First-principles data

chalcopyrite CuGaTe2 [I-42d] by BLYP => theoretical band gap 0.00 eV; vs measured: band gap = 1.23 eV (chalcopyrite)
SbSeI [Pnma] by r2SCAN+D4 => theoretical least direct gap 1.71 eV
α-GeSe [Pnma] by hybrid DFT (HSE06) => volume 24.0 Å³/atom; vs measured: volume = 22.91 Å³/atom (diffraction)
Sc5Pb3 [P63/mcm] by optB86b-vdW => lattice constant a 8.484 Å, lattice constant c 6.128 Å; vs measured: a = 8.467, c = 6.158 Å (diffraction)
CaMn2O4 [Pbcm] by vdW-DF2 => volume 11.8 Å³/atom; vs measured: volume = 10.64 Å³/atom (2 K, diffraction)
chalcopyrite-type ZnSiP2 by DFT (PBE) => elastic constant C33 133 GPa, elastic constant C44 69.7 GPa, elastic constant C66 67.5 GPa
stannite Cu2CdSnSe4 [I-42m] by DFT-LDA => volume 23.2 Å³/atom; vs measured: volume = 24.26 Å³/atom (diffraction)
Sr2(VO)3(SeO3)5 [Pnma] by r2SCAN+rVV10 (remark: in its own antiferromagnetic order) => net moment 0.00 μB/atom